crystal	space group	case	theory	remark	result	lab value
B2 RuAl	-	-	AM05	-	volume per atom 13.2 A^3/atom	volume = 13.39 Å³/atom (diffraction)
SrLiBi	I41md	-	DFT-PBEsol	doubtful: the gap is so narrow that the bands may be inverted	directionally averaged hole effective mass (harmonic mean) 0.629 m_0	-
Na3AuTe2	R-3c	-	WC	-	me* 0.24 m_0	-
ordered AlP0.25As0.75	P3m1	-	PET-OMat-S (machine-learned potential)	-	softest optical mode frequency at q = 0 (negative if unstable) 60.19 cm^-1; direction-averaged lattice contribution to the thermal conductivity at 300 K 42.89 W m⁻¹ K⁻¹; κL perpendicular to c at 300 K 48.76 W m⁻¹ K⁻¹; κL,c(300 K) 31.15 W m⁻¹ K⁻¹; average κL at 300 K (isotopically pure) 42.89 W m⁻¹ K⁻¹	-
Cs2PdH6	Fm-3m	-	M11-L	-	directionally averaged hole effective mass (harmonic mean) 2.318 m_0	-
Ge4SSeTe2	R3m	(0001) plane strained biaxially by -1.5%, remaining dimensions unchanged	rev-vdW-DF2	-	strain energy 4.403 meV/atom; average of the two in-plane principal stresses (tension taken as positive) -1.903 GPa	-
Sn3Pb3Si2	P3m1	(0001) plane strained biaxially by +0.5%	DFT (r2SCAN)	-	ε⊥ (normal to the (0001) plane) -0.307 %	-
CaPbHf2O6	Imm2	-	DFT-PBEsol	-	volume per atom 13.2 A^3/atom	-
BaCaCdSe3	Cmcm	in the BaCaCdS3 lattice	DFT-PBEsol	without LO-TO splitting	maximum zone-center phonon frequency (no LO-TO splitting) 253 cm^-1	-
CsNaAg2Te2	P-3m1	-	DFT-PBEsol	-	Debye temperature from elastic wave velocities 171.4 K	-
HfSn2S5Se	P3m1	-	DFT (LDA)	-	formation energy -0.88 eV atom⁻¹	-
Cd2Hg2ZnS5	R3m	-	DFT-PBEsol	without LO-TO splitting	maximum zone-center phonon frequency (no LO-TO splitting) 320 cm^-1	-
AgAl4	R-3m	[11-20] axis strained uniaxially by -1%	DFT-PBEsol	-	softest optical mode frequency at q = 0 (negative if unstable) 73.59 cm^-1	-
Zn2Si	Fm-3m	-	HISS	-	calculated Eg 0.00 eV	-
Hf2Ti2CN	Pm	-	PET-OMat-S (machine-learned potential)	-	G_VRH 112.8 GPa; isotropic Young's modulus in the Voigt–Reuss–Hill (VRH) scheme 279.0 GPa; VRH Poisson's ratio 0.236; polycrystalline longitudinal sound velocity 5.958 km/s; S-wave velocity of the polycrystalline material 3.501 km/s; Debye temperature from elastic wave velocities 475.0 K	-
BaSrBiBr	R-3m	-	DFT-PBEsol	-	Debye temperature from elastic wave velocities 137.7 K	-
AgCuSb	F-43m	(001) plane strained biaxially by -3%	DFT-PBEsol	without LO-TO splitting	maximum zone-center phonon frequency (no LO-TO splitting) 198 cm^-1	-
SnGeSi2O8	Cmm2	-	DFT-PBEsol	-	directionally averaged long-wavelength refractive index 1.998	-
InAl3P3Sb	Amm2	-	SOGGA	-	formation energy -0.22 eV atom⁻¹	-
RbMgCl3	Pm-3m	-	PET-OMAD-S+D3(BJ) (machine-learned potential)	-	volume per atom 23.6 A^3/atom	RbMgCl3 (P63/mmc): volume = 25.54 Å³/atom (diffraction)
BeZnSi2Sb3P	P1	-	PET-OMat-S (machine-learned potential)	-	formation energy -0.01 eV atom⁻¹	-
NiAuAl2	R3m	-	vdW-DF2	-	DOS near EF (about ±0.2 eV) 0.531 states/eV per atom; Fermi velocity averaged over the Fermi surface 5.414 10⁵ m/s	-
KZnP	P4/nmm	-	DFT (r2SCAN)	doubtful: two programs disagree under PBEsol	κL perpendicular to c at 300 K 5.128 W m⁻¹ K⁻¹; κL,c(300 K) 1.372 W m⁻¹ K⁻¹	-
ordered SnS0.8Se0.2	I4/mmm	-	r²SCAN+SOC	doubtful: it includes the strain energy of another functional's geometry	formation energy -0.40 eV atom⁻¹	-